TlPbTa3O7(TeO3)F2 (P2_12_12_1, #19), temperature: 300 by PBEsol → lattice thermal conductivity in its best direction at 300 K by the Boltzmann equation in PBEsol 0.73 W/(m K), mean lattice thermal conductivity with one isotope of each element at 300 K by the Boltzmann equation in PBEsol 0.68 W/(m K), share of the heat-carrying phonons' scattering that is by four-phonon collisions at 300 K by the Boltzmann equation in PBEsol 12.8 %, free path beyond which half of the heat is carried at 300 K by the Boltzmann equation in PBEsol 1.0 nm, lattice thermal conductivity along a at 300 K by the Boltzmann equation in PBEsol 0.61 W/(m K), lattice thermal conductivity along b at 300 K by the Boltzmann equation in PBEsol 0.73 W/(m K)
Fe2Al2As2O9 (Pbam), temperature: 300 by PBEsol (remark: without scattering by spins) → lattice thermal conductivity in its best direction at 300 K by the Boltzmann equation in PBEsol 9.85 W/(m K), mean lattice thermal conductivity with one isotope of each element at 300 K by the Boltzmann equation in PBEsol 7.74 W/(m K), lattice thermal conductivity along a at 300 K by the Boltzmann equation in PBEsol 5.06 W/(m K), lattice thermal conductivity along b at 300 K by the Boltzmann equation in PBEsol 8.12 W/(m K), lattice thermal conductivity along c at 300 K by the Boltzmann equation in PBEsol 9.85 W/(m K)
chalcopyrite beryllium silicon nitride, temperature: 300 by PBEsol → lattice thermal conductivity in its best direction at 300 K by the Boltzmann equation in PBEsol 208.05 W/(m K), mean lattice thermal conductivity with one isotope of each element at 300 K by the Boltzmann equation in PBEsol 193.18 W/(m K), share of the heat-carrying phonons' scattering that is by four-phonon collisions at 300 K by the Boltzmann equation in PBEsol 2.0 %, free path beyond which half of the heat is carried at 300 K by the Boltzmann equation in PBEsol 191.4 nm, lattice thermal conductivity along a at 300 K by the Boltzmann equation in PBEsol 173.01 W/(m K), lattice thermal conductivity along b at 300 K by the Boltzmann equation in PBEsol 173.01 W/(m K)
MgCo2O4 (Fd-3m), temperature: 300 by PBEsol → lattice thermal conductivity in its best direction at 300 K by the Boltzmann equation in PBEsol 50.76 W/(m K), mean lattice thermal conductivity with one isotope of each element at 300 K by the Boltzmann equation in PBEsol 51.61 W/(m K), share of the heat-carrying phonons' scattering that is by four-phonon collisions at 300 K by the Boltzmann equation in PBEsol 2.4 %, free path beyond which half of the heat is carried at 300 K by the Boltzmann equation in PBEsol 189.2 nm, lattice thermal conductivity along a at 300 K by the Boltzmann equation in PBEsol 50.76 W/(m K), lattice thermal conductivity along b at 300 K by the Boltzmann equation in PBEsol 50.76 W/(m K)
zinc-blende beryllium monoxide, temperature: 300, grain: 20 by PBEsol → lattice thermal conductivity in its best direction at 300 K by the Boltzmann equation in PBEsol 426.15 W/(m K), mean lattice thermal conductivity with one isotope of each element at 300 K by the Boltzmann equation in PBEsol 434.35 W/(m K), share of the heat-carrying phonons' scattering that is by four-phonon collisions at 300 K by the Boltzmann equation in PBEsol 4.9 %, free path beyond which half of the heat is carried at 300 K by the Boltzmann equation in PBEsol 106.0 nm, lattice thermal conductivity along a at 300 K by the Boltzmann equation in PBEsol 426.15 W/(m K), lattice thermal conductivity along b at 300 K by the Boltzmann equation in PBEsol 426.15 W/(m K); vs experiment: BeO (bromellite, P63mc): thermal conductivity 370 W/(m K) (in the basal plane)
Tl2Ba2Mg11Sb2F34 (P-1, #2), temperature: 300 by PBEsol → lattice thermal conductivity in its best direction at 300 K by the Boltzmann equation in PBEsol 1.26 W/(m K), mean lattice thermal conductivity with one isotope of each element at 300 K by the Boltzmann equation in PBEsol 1.14 W/(m K), share of the heat-carrying phonons' scattering that is by four-phonon collisions at 300 K by the Boltzmann equation in PBEsol 12.4 %, free path beyond which half of the heat is carried at 300 K by the Boltzmann equation in PBEsol 7.3 nm, lattice thermal conductivity along a at 300 K by the Boltzmann equation in PBEsol 1.17 W/(m K), lattice thermal conductivity along b at 300 K by the Boltzmann equation in PBEsol 1.15 W/(m K)
3C-aluminium nitride, temperature: 300, grain: 20 by PBEsol → lattice thermal conductivity in its best direction at 300 K by the Boltzmann equation in PBEsol 288.81 W/(m K), mean lattice thermal conductivity with one isotope of each element at 300 K by the Boltzmann equation in PBEsol 289.12 W/(m K), share of the heat-carrying phonons' scattering that is by four-phonon collisions at 300 K by the Boltzmann equation in PBEsol 2.4 %, free path beyond which half of the heat is carried at 300 K by the Boltzmann equation in PBEsol 165.2 nm, lattice thermal conductivity along a at 300 K by the Boltzmann equation in PBEsol 288.81 W/(m K), lattice thermal conductivity along b at 300 K by the Boltzmann equation in PBEsol 288.81 W/(m K); vs experiment: AlN (P63mc): thermal conductivity 250 W/(m K) (ceramic)
CdSbP (P4_122, #91), temperature: 300 by PBEsol → lattice thermal conductivity in its best direction at 300 K by the Boltzmann equation in PBEsol 2.72 W/(m K), mean lattice thermal conductivity with one isotope of each element at 300 K by the Boltzmann equation in PBEsol 1.70 W/(m K), share of the heat-carrying phonons' scattering that is by four-phonon collisions at 300 K by the Boltzmann equation in PBEsol 15.9 %, free path beyond which half of the heat is carried at 300 K by the Boltzmann equation in PBEsol 55.1 nm, lattice thermal conductivity along a at 300 K by the Boltzmann equation in PBEsol 1.18 W/(m K), lattice thermal conductivity along b at 300 K by the Boltzmann equation in PBEsol 1.18 W/(m K)
ReTeS (F-43m, #216), temperature: 300 by PBEsol → lattice thermal conductivity in its best direction at 300 K by the Boltzmann equation in PBEsol 11.36 W/(m K), mean lattice thermal conductivity with one isotope of each element at 300 K by the Boltzmann equation in PBEsol 11.60 W/(m K), share of the heat-carrying phonons' scattering that is by four-phonon collisions at 300 K by the Boltzmann equation in PBEsol 2.0 %, free path beyond which half of the heat is carried at 300 K by the Boltzmann equation in PBEsol 104.5 nm, lattice thermal conductivity along a at 300 K by the Boltzmann equation in PBEsol 11.36 W/(m K), lattice thermal conductivity along b at 300 K by the Boltzmann equation in PBEsol 11.36 W/(m K)
Al2WO6 (P-31m), temperature: 300, grain: 20 by PBEsol → lattice thermal conductivity in its best direction at 300 K by the Boltzmann equation in PBEsol 25.43 W/(m K), mean lattice thermal conductivity with one isotope of each element at 300 K by the Boltzmann equation in PBEsol 23.04 W/(m K), share of the heat-carrying phonons' scattering that is by four-phonon collisions at 300 K by the Boltzmann equation in PBEsol 2.4 %, free path beyond which half of the heat is carried at 300 K by the Boltzmann equation in PBEsol 65.0 nm, lattice thermal conductivity along a at 300 K by the Boltzmann equation in PBEsol 21.49 W/(m K), lattice thermal conductivity along b at 300 K by the Boltzmann equation in PBEsol 21.49 W/(m K)
alpha-gallium(III) fluoride, temperature: 300 by PBEsol → lattice thermal conductivity in its best direction at 300 K by the Boltzmann equation in PBEsol 11.43 W/(m K), mean lattice thermal conductivity with one isotope of each element at 300 K by the Boltzmann equation in PBEsol 8.91 W/(m K), share of the heat-carrying phonons' scattering that is by four-phonon collisions at 300 K by the Boltzmann equation in PBEsol 8.8 %, free path beyond which half of the heat is carried at 300 K by the Boltzmann equation in PBEsol 19.4 nm, lattice thermal conductivity along a at 300 K by the Boltzmann equation in PBEsol 7.62 W/(m K), lattice thermal conductivity along b at 300 K by the Boltzmann equation in PBEsol 7.62 W/(m K)
Au3TaTe4 (P-43m, #215), temperature: 300 by PBEsol → lattice thermal conductivity in its best direction at 300 K by the Boltzmann equation in PBEsol 2.23 W/(m K), mean lattice thermal conductivity with one isotope of each element at 300 K by the Boltzmann equation in PBEsol 2.24 W/(m K), share of the heat-carrying phonons' scattering that is by four-phonon collisions at 300 K by the Boltzmann equation in PBEsol 21.8 %, free path beyond which half of the heat is carried at 300 K by the Boltzmann equation in PBEsol 84.6 nm, lattice thermal conductivity along a at 300 K by the Boltzmann equation in PBEsol 2.23 W/(m K), lattice thermal conductivity along b at 300 K by the Boltzmann equation in PBEsol 2.23 W/(m K)
bunsenite (nickel monoxide), temperature: 300, grain: 20 by PBEsol (remark: without scattering by spins) → lattice thermal conductivity in its best direction at 300 K by the Boltzmann equation in PBEsol 17.43 W/(m K), mean lattice thermal conductivity with one isotope of each element at 300 K by the Boltzmann equation in PBEsol 18.07 W/(m K), lattice thermal conductivity along a at 300 K by the Boltzmann equation in PBEsol 17.43 W/(m K), lattice thermal conductivity along b at 300 K by the Boltzmann equation in PBEsol 17.43 W/(m K), lattice thermal conductivity along c at 300 K by the Boltzmann equation in PBEsol 17.43 W/(m K); vs experiment: thermal conductivity 30 W/(m K) (300 K), thermal conductivity 45 W/(m K) (298 K)
Au3InO6 (C2/m), temperature: 300 by PBEsol → lattice thermal conductivity in its best direction at 300 K by the Boltzmann equation in PBEsol 9.33 W/(m K), mean lattice thermal conductivity with one isotope of each element at 300 K by the Boltzmann equation in PBEsol 6.83 W/(m K), share of the heat-carrying phonons' scattering that is by four-phonon collisions at 300 K by the Boltzmann equation in PBEsol 13.4 %, free path beyond which half of the heat is carried at 300 K by the Boltzmann equation in PBEsol 35.1 nm, lattice thermal conductivity along a at 300 K by the Boltzmann equation in PBEsol 6.90 W/(m K), lattice thermal conductivity along b at 300 K by the Boltzmann equation in PBEsol 9.28 W/(m K)